{"formula": "Y5Zr3N8", "sg": "R-3m", "case": "Se_i", "xc": "r2SCAN", "remark": "with one N atom pushed out of its site, with the framework broken", "binding energy E_b of one inserted Se atom [eV]": -4.27}
{"formula": "NdAg3Te3", "sg": "R-3", "case": "(0001) slab", "xc": "r²SCAN+rVV10", "surface energy σ [J m⁻²]": 0.53}
{"formula": "TiMn2Al5", "sg": "I4/mmm", "case": "double counting: fixed, kelvin: 1000", "xc": "r²SCAN+DMFT at 1000 K with a fixed double counting", "magnetic-ion character at the poorer band edge in DMFT, set to 0 if gapless or if a wide band determines the gap [%]": 0.00}
{"formula": "AgGaTeSe", "sg": "I212121", "xc": "HSE06 with spin-orbit coupling where it matters, at 300 K", "hole density-of-states effective mass (HSE06) [m_0]": 0.44}
{"formula": "Ba3InAs3", "sg": "Pnma", "xc": "r2SCAN", "cell volume per atom [Å^3/atom]": 34.0, "experiment": "volume = 32.86 Å³/atom (diffraction)"}
{"formula": "scheelite-type CaSeO4", "xc": "HSE06", "theoretical smallest direct gap [eV]": 5.96, "D_calc [g/cc]": 4.05, "formation energy with respect to competing phases [meV atom⁻¹]": 13, "experiment": "density = 3.93 g/cm³ (tetragonal)"}
{"formula": "Y6O", "sg": "R-3", "xc": "r2SCAN", "ΔE_f [eV atom⁻¹]": -0.87}
{"formula": "Tl3BSe3", "sg": "P21/m", "xc": "HSE06", "theoretical smallest direct gap [eV]": 1.80, "theoretical E_gap with SO coupling [eV]": 1.37}
{"formula": "MgAl10O16", "sg": "R3m", "case": "(10-11) surface", "xc": "r²SCAN+rVV10", "remark": "may be polar", "surface energy σ [J m⁻²]": 1.95}
{"formula": "Ca16Zr15GeO48", "sg": "P-1", "xc": "r²SCAN0", "ΔE_f [eV atom⁻¹]": -3.57}
{"formula": "La2ReO5", "sg": "I4/m", "xc": "PBEsol", "net magnetization [μB/atom]": 0.00}
{"formula": "CaRe2O8", "sg": "P-3m1", "xc": "HSE06", "theoretical E_g [eV]": 5.44}
{"formula": "KPbP", "sg": "P63mc", "case": "(0001) slab", "xc": "r²SCAN+rVV10", "remark": "may be polar", "surface energy σ [J m⁻²]": 0.58}
{"formula": "MgIn2Te4", "sg": "I-4", "xc": "r²SCANh", "ΔE_f [eV atom⁻¹]": -0.68}
{"formula": "Zr3Ru3Ge2B", "sg": "P-62m", "case": "(11-21) slab", "xc": "r2SCAN", "fluorine adsorption energy calculated with the r²SCAN functional [eV]": -2.021}
{"formula": "Cd4ZnTe5", "sg": "I-4", "case": "(132) surface, against: Si", "xc": "band alignment (HSE06, as a correction to r²SCAN+rVV10)", "HSE06 electron injection barrier from silicon at the most stable face [eV]": 0.31, "HSE06 hole injection barrier from silicon at the most stable surface [eV]": 0.25, "minimum band offset relative to silicon (HSE06) [eV]": 0.25}